DFT results

RuRh3Al4 (P4/mmm) was studied in optPBE-vdW, where its density of states within about 0.2 eV of the Fermi energy equals 0.188 states/eV per atom. Ba2 Bi1 O2 Sc1 Te3 (Cm) was studied in PBEsol (remark: doubtful), where its hole eff. mass (directional harmonic avg.) equals 0.955 m_e. Within MACE-MPA-0+D3(BJ) (machine-learned potential), SiO2 (C2/m) is found to have a mean atomic volume of 8.3 Å³ per atom. As measured, SiO2 (P3221) has a volume of 12.56 Å³/atom (diffraction). Be1 Hg3 Te4 (R3m) was studied in LDA (remark: doubtful: it includes the strain energy of another functional's geometry), where its ΔE$_{f}$ equals -0.09 eV/atom. N3 W2 Zr2 (C2/m) (-0.8% strain applied along the [100] axis) was studied in HISS, where its mean atomic volume equals 12.1 Å³ per atom. Within HSE06+BSE, O8 Sn1 Sr1 V2 (P$\bar{3}$m1) is found to have a lowest direct exciton binding energy of 2.077 eV, an excitation energy of the lowest-lying bright excitonic state of 3.439 eV and a refractive index n at 589 nm with electron-hole interaction of 1.929. Mo2 Se1 (P$\bar{3}$m1) (lattice fixed to that of Bi$_{2}$Se) was studied in HSE06, where its density of states within about 0.2 eV of the Fermi energy equals 0.657 states/eV per atom. Within AM05, D019 Ti$_{3}$In (P6$_{3}$/mmc) (-0.5% strain applied along the [1$\bar{1}$00] axis) is found to have a density of states within about 0.2 eV of the Fermi energy of 0.995 states/eV per atom. Within r²SCAN, Ba2 Mg1 O6 Se1 (Fm$\bar{3}$m) ((001) biaxial strain, ε = +1.2%) is found to have an optical absorption threshold at 10 per micron of 6.184 eV, a R at 589 nm of 13.48 %, a 589 nm refractive index of 2.149, an extinction coefficient at 589 nm of 0.134, a 193 nm refractive index of 2.500 and an extinction coefficient at 193 nm of 0.350. Within PET-MAD-S 1.6 (machine-learned potential), As2 O6 Pd1 (P$\bar{3}$1m) ((10$\bar{1}$0) biaxial strain, ε = +1%) is found to have a mean atomic volume of 10.7 Å³ per atom. Within HSE06, Co1 Ge1 Ni1 (I4mm) (remark: doubtful: it relaxed to a cell whose proportions differ from the given one's by over 8%) is found to have a magnetic moment of 0.71 Bohr magnetons per atom. Ni3 Pb4 (C2/m) was studied in r²SCAN, where its density of states within about 0.2 eV of the Fermi energy equals 0.540 states/eV per atom. Within PET-OMAD-S (machine-learned potential), Ga2 In1 La3 Rh2 (Amm2) is found to have a mean atomic volume of 23.3 Å³ per atom. Within r²SCAN, C1 Mn2 Si1 Zr1 (Cmcm) (spins antiparallel between neighbouring (100) planes) is found to have a magnetic moment of 0.00 Bohr magnetons per atom. Ag5 Al4 (Immm) ((010) biaxial strain, ε = -1.2%) was studied in EAM (force field), where its E$_{strain}$ equals 2.372 meV atom⁻¹ and its average in-plane stress (σ$_{xx}$ + σ$_{yy}$)/2 (tensile > 0) equals -1.923 GPa. Within SCAN, Al1 As2 In2 P1 (P3m1) (at 6 gigapascals) is found to have a mean atomic volume of 23.6 Å³ per atom. Hf3 P4 Sc1 (P3m1) was studied in PET-OMAD-S (machine-learned potential), where its isotropic shear modulus μ (Hill approximation) equals 71.47 GPa, its Hill-averaged Young's modulus equals 181.9 GPa, its elastic tensor component C$_{11}$ equals 188.1 GPa, its elastic tensor component C$_{12}$ equals 89.68 GPa, its elastic tensor component C$_{13}$ equals 106.7 GPa and its elastic tensor component C$_{33}$ equals 225.7 GPa. Within r²SCAN, Pd8Te (I4/mmm) is found to have a mean atomic volume of 15.6 Å³ per atom. Within SOGGA, La1 Mg2 Nd1 (Fm$\bar{3}$m) (remark: not the ground state) is found to have a magnetic moment of 0.97 Bohr magnetons per atom. Within MS-PBEl, C1 Mo1 N1 Ti1 (R3m) is found to have a mean atomic volume of 10.0 Å³ per atom. Within optB88-vdW, Ir1 O4 Ru1 (Cmmm) (+2% strain applied along the [010] axis) is found to have a theoretical E$_{g}$ of 0.00 eV. Within PET-MAD-S 1.6+D3(BJ) (machine-learned potential), Ca6 Si5 Sn1 Sr6 (P$\bar{6}$) ((0001) biaxial strain, ε = +1.5%) is found to have a mean atomic volume of 31.0 Å³ per atom. Nb1 Pt7 (Fm$\bar{3}$m) was studied in TM, where its mean atomic volume equals 15.3 Å³ per atom. Na5 Np1 O6 (C2/m) ((100) biaxial strain, ε = +1.5%) was studied in r²SCAN, where its mean atomic volume equals 13.1 Å³ per atom. When unstrained Na5 Np1 O6 (C2/m) is measured, the volume is 13.07 Å³/atom (298 K, diffraction). Within r2SCAN+SOC, Ag5 Cu3 (P2/m) (remark: doubtful: it includes the strain energy of another functional's geometry) is found to have a ΔE$_{f}$ of 0.08 eV/atom. Within r²SCAN, HfTiMo2O10 (P-1) (+2.4% uniaxial strain along [001], other dimensions held) is found to have an E$_{strain}$ of 6.809 meV atom⁻¹ and a uniaxial stress (tension positive) of 5.857 GPa. ZnSiO3 (Ibam) (+2% uniaxial strain along [001], other dimensions held) was studied in r²SCAN, where its theoretical smallest direct gap equals 4.080 eV. Within PBEsol, CrCo3Sb4 (P-3m1) (spins 120° spiral) is found to have a density of states within about 0.4 eV of the Fermi energy of 0.764 states/eV per atom, a largest local spin magnetic moment μ$_{spin}$ of 2.548 μ_B and an energy relative to the ferromagnetically initialized state of 143.1 meV per Cr atom. Fe1 Ir2 Mg1 (Fm$\bar{3}$m) was studied in PBEsol, where its unit cell dimension a equals 6.032 Å, its density ρ equals 14.06 g/cm^3 and its mean nearest-neighbour (NN) spacing equals 2.612 Å. Within PBEsol, Ba7 N2 Sb3 (I4/mmm) is found to have a theoretical E$_{g}$ of 0.00 eV. SrZrN2 (I-42d) (at 3 GPa) was studied in LAK, where its theoretical E$_{g}$ equals 2.94 eV. Within PBEsol, Fe1 Mn2 Pd6 (Fmmm) (remark: not the ground state) is found to have a unit cell dimension a of 3.917 Å, a unit cell dimension b of 11.01 Å, a length of lattice vector c of 11.79 Å, a density ρ of 10.51 g/cm^3 and a mean nearest-neighbour (NN) spacing of 2.620 Å.